Computed values

Compound; Space group; System; measured; Functional; Remark; Electron work function [eV]
tetragonal CoSn2(101) slab; I4/mcm, No. 140; 6.1 Å film; -; r²SCAN+rVV10; -; 4.42
monoclinic PdTaNbSe6; Cm, No. 8; nanosheet, 1 layer; -; DFT (r2SCAN); -; 5.26
orthorhombic Ta2TiC3(001) slab; Immm, No. 71; 9.4 Å film; -; DFT (PBE); -; 4.07
orthorhombic NbWS4; Pmma, No. 51; nanosheet, 2 layers; -; optB88-vdW; -; 6.19
L10 NiZn; P4/mmm; (110) surface, 7.7 Å film; -; WC; -; 4.42
orthorhombic Ta2WCN2(010) slab; Amm2, No. 38; 7.3 Å film; -; DFT (PBEsol); -; 4.53
orthorhombic ordered Ta0.5Nb0.5B(010) slab; Amm2, No. 38; 9.8 Å film; -; DFT (PBEsol); -; 4.15
monoclinic NbAs2(100) slab; C2/m, No. 12; 4.1 Å film; -; DFT (PBEsol); -; 5.09
ZrSeTe; P3m1; sheet, 2 layers; -; DFT-LDA; doubtful; 5.14
CrP; -; slab model of the (100) surface, about 8 Å thick, with Sb for the outermost P; -; DFT (PBE); -; 4.44
CuAl5; -; slab model of the (001) surface, about 13 Å thick ({111} on the underlying cubic axes); -; RPBE; -; 3.88
cubic MnFePtGa(110) slab; F-43m, No. 216; 4.2 Å film; -; DFT (PBEsol); -; 4.34
monoclinic MoTe2; -; nanosheet, 2 layers; MoTe2 (1T' (monoclinic), P21/m): work function = 4.5 eV (film, UPS); r²SCAN+D3(BJ); -; 4.68
trigonal TaMoN2(10-10) slab; P-3m1, No. 164; 10.0 Å film; -; rev-vdW-DF2; -; 4.53
NiAs-type PtSb(11-20) slab; -; 10.6 Å film; -; DFT (PBEsol); -; 4.71
monoclinic TiGeSi(001) slab; C2/c, No. 15; 10.9 Å film; -; DFT (PBE); -; 3.93
trigonal CoAl2(11-20) slab; P-3m1, No. 164; 4.1 Å film; -; DFT (PBEsol); -; 4.23
Ag; -; (0001) film, about 7 Å thick, with Cu for the outermost Ag; -; PBEsol+D3(BJ); doubtful; 4.67
NbWTe4; -; sheet; -; DFT (r2SCAN); -; 5.06
TaC; -; (001) film, about 11 Å thick; -; revPBE; -; 3.52
L10 MnGa(110) slab; -; 11.5 Å film; -; DFT (PBEsol); -; 4.47
tetragonal Pd4Se(001) slab; P-421c, No. 114; 8.5 Å film; -; DFT (PBEsol); -; 4.85
HfNi; -; (010) film, about 15 Å thick, with Ti for the outermost Hf; -; PW91; -; 4.02
orthorhombic ordered Ni2Ge0.5Si0.5(010) slab; Pmn21, No. 31; 10.0 Å film; -; BLYP; -; 4.09